First-principles data

Within DFT-r2SCAN, NaLi3Zn2Cl8 (P1, No. 1) is found to have a high-frequency relative permittivity of 2.52.
Within DFT-PBEsol, trilithium hexafluoroaluminate (R3, No. 146) is found to have a high-frequency relative permittivity of 2.03, a wavenumber of the lowest optical phonon at the Γ point of 153 cm^-1, a maximum phonon frequency ω_max at Γ (with NAC) of 708 cm^-1 and an inverse effective dielectric constant (1/ε∞ − 1/ε_0) of 0.362.
LiCaBi (Pnma) was studied in DFT-r2SCAN, where its high-frequency relative permittivity equals 10.52.
FrLaO2 (P63/mmc) was studied in DFT-HSE06, where its high-frequency relative permittivity equals 3.84, its minimum optical vibrational frequency equals 30 cm^-1 and its maximum phonon frequency ω_max equals 437 cm^-1.
Within DFT-r2SCAN, CaZn(SCN)4 (C2, No. 5) is found to have a high-frequency relative permittivity of 3.19, a wavenumber of the lowest optical phonon at the Γ point of 50 cm^-1 and a maximum phonon frequency ω_max at Γ (with NAC) of 2212 cm^-1.
Within DFT-r2SCAN, Ag2Te3 (C2, No. 5) is found to have a high-frequency relative permittivity of 19.48.
Within DFT-r2SCAN, Co3AlO6 (C2/m, No. 12) is found to have a high-frequency relative permittivity of 6.36, a wavenumber of the lowest optical phonon at the Γ point of 254 cm^-1, a maximum phonon frequency ω_max at Γ (with NAC) of 712 cm^-1 and a mean polar phonon frequency of 453 cm^-1.
beta-Si3N4 (P63/m) was studied in DFT-r2SCAN, where its high-frequency relative permittivity equals 4.00, its wavenumber of the lowest optical phonon at the Γ point equals 185 cm^-1 and its maximum phonon frequency ω_max at Γ (with NAC) equals 1144 cm^-1. Measurements on it find an electronic permittivity of 4.
cubic BaZrO3 (Pm-3m) was studied in DFT-HSE06, where its high-frequency relative permittivity equals 4.25, its wavenumber of the lowest optical phonon at the Γ point equals 100 cm^-1, its maximum phonon frequency ω_max at Γ (with NAC) equals 696 cm^-1 and its mean polar phonon frequency equals 120 cm^-1. In experiments on it, the electronic permittivity is 4.
tantalum oxytrifluoride (Imm2, No. 44) was studied in DFT-r2SCAN, where its high-frequency relative permittivity equals 3.19.
KAg2SbS4 (I-42m, No. 121) was studied in DFT-r2SCAN, where its high-frequency relative permittivity equals 5.92, its minimum optical vibrational frequency equals 8 cm^-1, its maximum phonon frequency ω_max at Γ (with NAC) equals 386 cm^-1 and its frequency of K vibrating in phase with its periodic images equals 108 cm^-1.
Within DFT-r2SCAN, NaI2F (P-6m2, No. 187) is found to have a high-frequency relative permittivity of 3.66, a wavenumber of the lowest optical phonon at the Γ point of 55 cm^-1, a maximum phonon frequency ω_max at Γ (with NAC) of 322 cm^-1, a frequency of the softest polar mode of 55 cm^-1 and a zero-frequency birefringence of 3.62.
Within DFT-PBEsol, LiBi2SbO6 (R3, No. 146) is found to have a high-frequency relative permittivity of 5.63, a wavenumber of the lowest optical phonon at the Γ point of 80 cm^-1, a maximum phonon frequency ω_max at Γ (with NAC) of 630 cm^-1 and a mean polar phonon frequency of 122 cm^-1.
MgIn2Se4 (Fd-3m) was studied in DFT-r2SCAN, where its high-frequency relative permittivity equals 6.82.
CsMgTaO4 (Pna21) was studied in DFT-r2SCAN, where its high-frequency relative permittivity equals 2.61, its wavenumber of the lowest optical phonon at the Γ point equals -11 cm^-1 and its maximum phonon frequency ω_max at Γ (with NAC) equals 955 cm^-1.
Within DFT-r2SCAN, Li2MgGeO4 (C2/m) is found to have a high-frequency relative permittivity of 3.33, a wavenumber of the lowest optical phonon at the Γ point of 105 cm^-1, a maximum phonon frequency ω_max at Γ (with NAC) of 775 cm^-1, a frequency of the softest polar mode of 141 cm^-1 and a zero-frequency birefringence of 3.02.
Within DFT-r2SCAN, KNb(BO3)2 (R-3) is found to have a high-frequency relative permittivity of 3.48.
Within DFT-r2SCAN, ordered Ba0.75Ca0.25Br2 (P-43m, No. 215) is found to have a high-frequency relative permittivity of 3.14.
K3Ta3O6(BO3)2 (P-62m, No. 189) was studied in DFT-r2SCAN, where its high-frequency relative permittivity equals 3.87, its wavenumber of the lowest optical phonon at the Γ point equals 52 cm^-1, its maximum phonon frequency ω_max at Γ (with NAC) equals 1417 cm^-1 and its mean polar phonon frequency equals 118 cm^-1.
Ba2Sr2Ti3GeO12 (R-3m, No. 166) was studied in DFT-r2SCAN, where its high-frequency relative permittivity equals 4.86, its wavenumber of the lowest optical phonon at the Γ point equals -54 cm^-1 and its maximum phonon frequency ω_max at Γ (with NAC) equals 854 cm^-1.
Within DFT-r2SCAN, K2PtAs2S6 (P-3) is found to have a high-frequency relative permittivity of 6.72, a minimum optical vibrational frequency of 74 cm^-1, a maximum phonon frequency ω_max at Γ (with NAC) of 396 cm^-1 and a frequency of K vibrating in phase with its periodic images of 109 cm^-1.
Within DFT-r2SCAN, LiAsF6 (Fm-3m) is found to have a high-frequency relative permittivity of 1.87.
sodium tricyanomethanide (P6322, No. 182) was studied in DFT-r2SCAN, where its high-frequency relative permittivity equals 2.52, its wavenumber of the lowest optical phonon at the Γ point equals 46 cm^-1 and its maximum phonon frequency ω_max at Γ (with NAC) equals 2284 cm^-1.
Within DFT-r2SCAN, LuPaO4 (R-3m) is found to have a high-frequency relative permittivity of 4.97, a wavenumber of the lowest optical phonon at the Γ point of 92 cm^-1 and a maximum phonon frequency ω_max at Γ (with NAC) of 639 cm^-1.
Ca2Mg2ZrN4 (R-3m) was studied in DFT-PBEsol, where its high-frequency relative permittivity equals 7.69, its wavenumber of the lowest optical phonon at the Γ point equals 79 cm^-1, its maximum phonon frequency ω_max at Γ (with NAC) equals 655 cm^-1, its zero-frequency birefringence equals 3.73 and its frequency of the softest polar mode equals 79 cm^-1.
Within DFT-r2SCAN, CsAuSe2 (P4/mbm, No. 127) is found to have a high-frequency relative permittivity of 6.67.
Cu5AuTa2Se8 (P-42m) was studied in DFT-r2SCAN, where its high-frequency relative permittivity equals 6.97.
Within DFT-r2SCAN, CsNaHfF6 (F-43m, No. 216) is found to have a high-frequency relative permittivity of 1.99, a wavenumber of the lowest optical phonon at the Γ point of 88 cm^-1 and a maximum phonon frequency ω_max at Γ (with NAC) of 583 cm^-1.
Within DFT-r2SCAN, OsSi4P4 (P1, No. 1) is found to have a high-frequency relative permittivity of 13.16, a wavenumber of the lowest optical phonon at the Γ point of 189 cm^-1 and a maximum phonon frequency ω_max at Γ (with NAC) of 540 cm^-1.
Within DFT-r2SCAN, CaGa2S4 (Fddd) is found to have a high-frequency relative permittivity of 5.19, a wavenumber of the lowest optical phonon at the Γ point of 55 cm^-1 and a maximum phonon frequency ω_max at Γ (with NAC) of 411 cm^-1.
Within DFT-r2SCAN, KInTe2 (I4/mcm, No. 140) is found to have a high-frequency relative permittivity of 6.87.
LiLuO2 (R-3m, No. 166) was studied in DFT-HSE06, where its high-frequency relative permittivity equals 3.50, its wavenumber of the lowest optical phonon at the Γ point equals 44 cm^-1 and its maximum phonon frequency ω_max at Γ (with NAC) equals 597 cm^-1.